{"compound": "delta′-dititanium nitride", "space_group": "I41/amd", "system": "(001) biaxial strain, ε = +1.5%", "method": "PET-OMAD-S (machine-learned potential)", "E_strained − E_unstrained [meV atom⁻¹]": 6.645, "average in-plane stress (tensile positive) [GPa]": 5.572}
{"compound": "Pb3ZrTi2O9", "space_group": "Pm", "system": "(010) biaxial strain, ε = +1%", "method": "LDA", "calculated band-gap energy [eV]": 2.00}
{"compound": "InGa3Al2N6", "space_group": "Cm", "system": "(001) biaxial strain, ε = -1.5%", "method": "SevenNet-0 (machine-learned potential)", "E_strained − E_unstrained [meV atom⁻¹]": 6.545, "average in-plane stress (tensile positive) [GPa]": -5.947}
{"compound": "W5GeSi9", "space_group": "Imm2", "system": "-1.2% uniaxial strain along [010]", "method": "PET-OMAD-S (machine-learned potential)", "E_strained − E_unstrained [meV atom⁻¹]": 2.061, "uniaxial normal stress (compression negative) [GPa]": -4.097}
{"compound": "ordered Hf0.25Zr0.75Se2", "space_group": "P-3m1", "system": "(0001) plane strained biaxially by +1.6%, remaining dimensions unchanged", "method": "PBE+D3(BJ)", "lowest zone-center optical phonon frequency (negative if imaginary) [cm-1]": 57.02}
{"compound": "ordered Ta0.25Nb0.75N", "space_group": "Imm2", "method": "r²SCAN", "density of electronic states g(E) within roughly 0.2 eV on either side of the Fermi level [states/eV per atom]": 0.062}
{"compound": "8H-silicon carbide", "system": "initial space group P63mc", "method": "r²SCAN", "C33 [GPa]": 578.7, "C44 [GPa]": 176.9, "Poisson's ratio from the Hill-averaged bulk and shear moduli": 0.154, "empirically estimated Vickers hardness [GPa]": 30.86, "longitudinal wave velocity of the polycrystalline aggregate [km s⁻¹]": 12.45, "aggregate shear-wave velocity V_S [km s⁻¹]": 7.961, "measured": "SiC (phase not stated): Poisson's ratio = 0.16 (ceramic, hot-pressed), longitudinal speed of sound = 11.99 km/s (ceramic, armour-grade tile, density 3.152 g/cm3, ultrasonic), transverse speed of sound = 7485 m/s (ceramic); SiC (wurtzite, P63mc): Knoop hardness = 23.5 GPa"}
{"compound": "fergusonite yttrium tantalate", "space_group": "C2/c", "method": "SevenNet-l3i5+D3(BJ) (machine-learned potential)", "ΔH_f [eV atom⁻¹]": -3.31, "measured": "formation enthalpy = -2067 kJ/mol (powder, 298 K, oxide melt solution calorimetry)"}
{"compound": "PTO", "space_group": "Pm-3m", "system": "under 5 GPa", "method": "rev-vdW-DF2", "remark": "doubtful", "electron effective mass m* [m0]": 0.65}
{"compound": "GeBiInTe4", "space_group": "P2", "method": "GGA-PBE", "volume [Å^3/atom]": 35.2}
{"compound": "half-Heusler LuNiSb", "space_group": "F-43m", "system": "+1.2% biaxial strain in the (111) plane", "method": "GGA-PBEsol", "E_strained − E_unstrained [meV atom⁻¹]": 3.469, "average in-plane stress (tensile positive) [GPa]": 2.396}
{"compound": "ordered Sn0.8Ge0.2Se0.2Te0.8", "space_group": "R3m", "system": "under 4.5 GPa", "method": "GGA-PBE", "volume [Å^3/atom]": 28.1}